Simulation summary

SevenNet-0 (machine-learned potential) run on vanadium tantalum niobium nitride VTaNb2N4 (P4/mmm) (remark: without LO-TO splitting) finished: highest Γ-point phonon frequency = 477 1/cm
PET-MAD-S 1.6 (machine-learned potential) run on Pt2Pd2GeSi (Cm) (remark: doubtful; without LO-TO splitting) finished: highest Γ-point phonon frequency = 351 1/cm
SevenNet-l3i5+D3(BJ) (machine-learned potential) run on Be2AlN2Cl (P-6m2) (remark: without LO-TO splitting) finished: highest Γ-point phonon frequency = 937 1/cm
PET-MAD-S 1.6 (machine-learned potential) run on MoSeTe, two-dimensional (2D) nanosheet (remark: without LO-TO splitting) finished: highest Γ-point phonon frequency = 314 1/cm
PBEsol+D3(BJ)-ATM run on tiemannite (HgSe) (remark: without LO-TO splitting) finished: highest Γ-point phonon frequency = 133 1/cm; vs experiment: highest zone-centre phonon 132 cm⁻¹ (far-infrared reflectivity)
PBEsol run on Al2AsP (R3m), +1.5% biaxial strain in the (11-20) plane, other dimensions held (remark: without LO-TO splitting) finished: highest Γ-point phonon frequency = 423 1/cm
PET-MAD-S 1.6 (machine-learned potential) run on Au2In2SeS3 (C2) (remark: without LO-TO splitting) finished: highest Γ-point phonon frequency = 335 1/cm
PET-OMat-S (machine-learned potential) run on lanthanum lead tin sulfide La2PbSnS6 (P2_1/c) (remark: without LO-TO splitting) finished: highest Γ-point phonon frequency = 272 1/cm
MACE-MPA-0 (machine-learned potential) run on CoMoSi4 (Cmme) (remark: without LO-TO splitting) finished: highest Γ-point phonon frequency = 379 1/cm
MACE-MPA-0+D3(BJ) (machine-learned potential) run on lead aluminum hafnium oxide PbAl2HfO6 (P4/mmm) (remark: without LO-TO splitting) finished: highest Γ-point phonon frequency = 860 1/cm
SevenNet-0 (machine-learned potential) run on MnVP2Br2 (Pm) (remark: without LO-TO splitting) finished: highest Γ-point phonon frequency = 407 1/cm
PET-OMAD-S (machine-learned potential) run on intermetallic Li2InSn (Fm-3m) (remark: without LO-TO splitting) finished: highest Γ-point phonon frequency = 295 1/cm
SevenNet-0 (machine-learned potential) run on indium gallium nitride In6GaN7 (R3m) (remark: without LO-TO splitting) finished: highest Γ-point phonon frequency = 571 1/cm
MACE-MPA-0 (machine-learned potential) run on Ti3VCN3 (Amm2) (remark: without LO-TO splitting) finished: highest Γ-point phonon frequency = 637 1/cm
MACE-MPA-0 (machine-learned potential) run on zirconium hafnium titanium silicide Zr3HfTi4Si8 (Pmm2) (remark: without LO-TO splitting) finished: highest Γ-point phonon frequency = 373 1/cm
GFN1-xTB (tight binding) run on Nb3ReS8 (R3m) (remark: without LO-TO splitting) finished: highest Γ-point phonon frequency = 374 1/cm